Q: What does HSE give for K2DyCl5 [Pnma] (remark: 4f levels left out)?
A: The theoretical least direct gap is 6.47 eV and the theoretical band gap with spin-orbit coupling is 6.39 eV.

Q: What does HSE give for orthorhombic CsCu₅S₃?
A: The theoretical least direct gap is 1.26 eV.
Experiment gives it a band gap of 1.41 eV (UV-vis diffuse reflectance).

Q: What does HSE give for germanium telluride (GeTe) [#62]?
A: The theoretical least direct gap is 0.82 eV.

Q: What does HSE give for YZnAsO [P4/nmm]?
A: The theoretical least direct gap is 1.81 eV, the theoretical band gap with spin-orbit coupling is 1.71 eV, the density is 5.89 g/cm³ and the energy above competing phases is -15 meV/atom.
When it is measured, the band gap is 1.9 eV (optical).

Q: What does HSE give for AgAs₂In₃S₂ [#115]?
A: The theoretical least direct gap is 0.68 eV.

Task: estimate the HSE result for Ca₄MnO₅ [#12].
Answer: theoretical least direct gap 4.38 eV

Q: What does HSE give for ZnAlSbTe [R3m]?
A: The theoretical least direct gap is 2.05 eV and the theoretical band gap with spin-orbit coupling is 1.81 eV.

Q: What does HSE give for La₂O₅Sr₂ [#63]?
A: The theoretical least direct gap is 4.58 eV.

Task: estimate the HSE result for Al₈GeO₁₄ [#26].
Answer: theoretical least direct gap 3.87 eV and theoretical band gap with spin-orbit coupling 3.87 eV

Task: estimate the r²SCAN+U result for MoO₃Y [#62].
Answer: theoretical least direct gap 3.16 eV

Q: What does r²SCAN+U give for gamma-dicalcium silicate?
A: The theoretical least direct gap is 4.93 eV.

Q: What does r²SCANh give for Ba₄O₁₀Ti₃ [#42]?
A: The theoretical least direct gap is 3.86 eV, the theoretical band gap with spin-orbit coupling is 3.62 eV, the density is 6.00 g/cm³ and the energy above competing phases is 3 meV/atom.

Q: What does HSE06+D3 give for AsN9 [P21/c]?
A: The theoretical least direct gap is 4.57 eV, the density is 2.32 g/cm³ and the energy above competing phases is 760 meV/atom.

Q: What does HSE give for CaSc₂Se₄ [#227]?
A: The theoretical least direct gap is 2.62 eV.

Q: What does HSE give for barium magnesium fluoride (BaMgF₄) [#36]?
A: The theoretical least direct gap is 9.33 eV.
Measurements on it find an optical gap of 9.5 eV (absorption onset from transmission and excitation spectra).

Task: estimate the HSE result for SeSi₂ [#63].
Answer: theoretical least direct gap 0.50 eV